LiNbS2 (P63/mmc): calculated and measured properties

Volume: calculated: HSE06+D3 14.62 Å³/atom | lab: 15.49 Å³/atom (diffraction)